Computed values

Q: What does PBE give for Sb [P6₃/mmc, hexagonal]?
A: The ⟨v_F⟩ is 10.26 10⁵ m/s.

Q: What does SevenNet-l3i5 (machine-learned potential) give for GePd₄Si₃ [Pm, monoclinic]?
A: The volume per atom is 15.5 Å³/atom.

Q: What does TPSS give for marcasite CrSb₂ (cell parameters taken from NiSb₂)?
A: The density of states within about 0.2 eV of the Fermi energy is 0.582 states/eV per atom, the spin polarization ratio near the Fermi energy is 14.92 % and the maximum site-projected spin moment is 2.657 μB.
As measured, unstrained CrSb2 (marcasite/loellingite type, Pnnm) has an ordered moment of 1.94 μB (for Cr, 4 K, neutron diffraction).

Task: estimate the PBE+D3(BJ) result for 1T-HfS₂ (sheared by +0.75% between the [11̄00] and [0001] axes).
Answer: static dielectric constant ε_0 30.2
In the lab, unstrained HfS2 (CdI2 type, P-3m1) shows a static permittivity of 20.5 (in the basal plane, 298 K, infrared reflectance).

Task: estimate the LDA result for manganese hafnium titanium oxide (Mn₂HfTiO₆) [R3, rhombohedral] (+1% (0001) biaxial strain, out-of-plane dimension fixed).
Answer: average distance from each atom to its closest neighbor 1.980 Å, shortest O–neighbor distance in the first coordination shell 1.917 Å and distance from oxygen to the furthest atom in its first coordination sphere 2.247 Å

Q: What does PBEsol give for Hf2ZrTiO8 [P-42m]?
A: The static dielectric constant ε_0 is 31.2.

Task: estimate the PBE0 result for manganese chloride (MnCl₂) [P4₂/nmc, tetragonal] (cell parameters taken from ZnCl₂).
Answer: calculated band gap 5.22 eV

Q: What does r²SCAN give for C15 Al₂Ca?
A: The volume per atom is 21.2 Å³/atom.
In the lab, Al2Ca (Fd-3m) shows a volume of 21.49 Å³/atom (diffraction).

Q: What does GW (G0W0@PBE) give for Mo₂Se₃Te [P3m1, trigonal] (under uniaxial strain of +1% in the [112̄0] direction) (remark: doubtful)?
A: The calculated minimum direct band gap is 1.494 eV.
Measurements on Mo2Se3Te (alloy, P63/mmc) find an optical gap of 1.42 eV (1 layer, photoluminescence peak).

Task: estimate the LDA result for SC16 AlAs.
Answer: calculated band gap 0.29 eV
In experiments on AlAs (F-43m), the band gap is 2.16 eV (approximate).

Task: estimate the LAK result for strontium zirconium titanium oxide (Sr₂ZrTiO₆) [P4/mmm, tetragonal] (cell parameters taken from Ba₂ZrTiO₆).
Answer: calculated band gap 2.15 eV

Q: What does PBE give for lanthanum cobalt silicide (LaCo₃Si) [P4/nmm, tetragonal]?
A: The volume per atom is 15.8 Å³/atom.

Task: estimate the LDA result for iron platinum boride (FePtB₂) [I4̄m2, tetragonal].
Answer: density of states within about 0.2 eV of the Fermi energy 0.646 states/eV per atom, spin polarization ratio near the Fermi energy -70.15 % and maximum site-projected spin moment 0.682 μB

Task: estimate the PBEsol result for TaNb2C3 [I4/mmm] (on the lattice of TaNb2N3).
Answer: average distance from each atom to its closest neighbor 2.178 Å and mean C-site bond distance (CN = 6) 2.190 Å

Q: What does r²SCAN give for titanium oxide (TiO₂) [P3₁21, trigonal] (under uniaxial strain of +1% in the [112̄0] direction)?
A: The volume per atom is 19.7 Å³/atom.
Experimentally, unstrained TiO2 (P42/mnm) has a volume of 10.41 Å³/atom (diffraction).

Q: What does PET-MAD-S 1.6 (machine-learned potential) give for Al2PSb [R3m] (-0.8% biaxial strain in the (0001) plane) (remark: without LO-TO splitting)?
A: The highest-frequency Γ mode without LO–TO splitting is 412 cm-1.

Task: estimate the LDA result for tantalum iron antimonide (TaFeSb) [F4̄3m, cubic] (cell parameters taken from VFeSb).
Answer: total magnetic moment per atom 0.00 μB/atom

Q: What does PBE give for O₃P₂Y₄ [P6̄m2, hexagonal]?
A: The volume per atom is 18.4 Å³/atom.

Q: What does SevenNet-0+D3(BJ) (machine-learned potential) give for 8H-ZnS [P63mc] (at 8 GPa)?
A: The volume per atom is 17.9 Å³/atom.
Experiment gives ZnS (8-layer polytype, P63mc) at ambient pressure a volume of 19.71 Å³/atom (diffraction).

Q: What does GW (G0W0@PBE) give for rutile SnO2 [P42/mnm] (+3.6% shear strain between [100] and [001])?
A: The calculated minimum direct band gap is 2.359 eV.
In experiments on unstrained SnO2 (P42/mnm), the band gap is 3.47 eV (298 K).

Task: estimate the PBE result for CoNi₅Al₆ intermetallic [P2/m, monoclinic].
Answer: shortest Co–neighbor distance in the first coordination shell 2.483 Å and distance from cobalt to the furthest atom in its first coordination sphere 2.486 Å

Q: What does PBEsol give for Ti2Si3C5 [P3m1] (at 20 GPa)?
A: The volume per atom is 10.4 Å³/atom.

Task: estimate the r²SCAN result for AsGe₂P₃Zn₂ [C2, monoclinic] (4.5 GPa).
Answer: distance from arsenic to the furthest atom in its first coordination sphere 2.400 Å and volume strain ε_V -4.851 %

Task: estimate the LDA result for Ru₂CoNi intermetallic [P4/mmm, tetragonal] (remark: doubtful).
Answer: lowest Γ-point phonon frequency excluding acoustic modes (imaginary reported as negative) 157.3 cm-1

Task: estimate the PBE result for dhcp Al [P6₃/mmc, hexagonal] (ε_biax = +3% in the (0001) plane).
Answer: density of states within about 0.2 eV of the Fermi energy 0.427 states/eV per atom, ⟨v_F⟩ 12.69 10⁵ m/s, E_strained − E_unstrained 12.56 meV atom⁻¹ and half-trace of the in-plane stress tensor (compression negative) 2.892 GPa

Q: What does LDA give for cubic perovskite O₃PbTi?
A: The calculated band gap is 1.61 eV.

Task: estimate the HSE06@PBE result for beta-CdH₂O₂ (uniaxial [112̄0] strain of +4.5%, laterally clamped).
Answer: calculated minimum direct band gap 3.603 eV

Task: estimate the PBEsol result for cadmium nitride (CdN₂) [I4/mmm, tetragonal] (remark: doubtful).
Answer: lowest Γ-point phonon frequency excluding acoustic modes (imaginary reported as negative) -61.44 cm-1

Task: estimate the PBE+U result for potassium manganese fluoride (K₃MnF₆) [P1̄, triclinic].
Answer: calculated k-mesh bandgap (can be wider than the actual bandgap, values under 0.1 eV given as 0) 1.83 eV

Task: estimate the HSE06@PBE result for strontium gallium tantalum oxide (Sr₂GaTaO₆) [I4/m, tetragonal].
Answer: calculated minimum direct band gap 6.020 eV

Task: estimate the LDA (VWN) result for FePtPdNi [Pmmm].
Answer: density of states within about 0.2 eV of the Fermi energy 0.938 states/eV per atom, ⟨v_F⟩ 2.820 10⁵ m/s, spin polarization ratio near the Fermi energy -57.99 % and maximum site-projected spin moment 3.143 μB

Task: estimate the PBE result for CuF₄P [R3̄m, rhombohedral].
Answer: calculated band gap 0.67 eV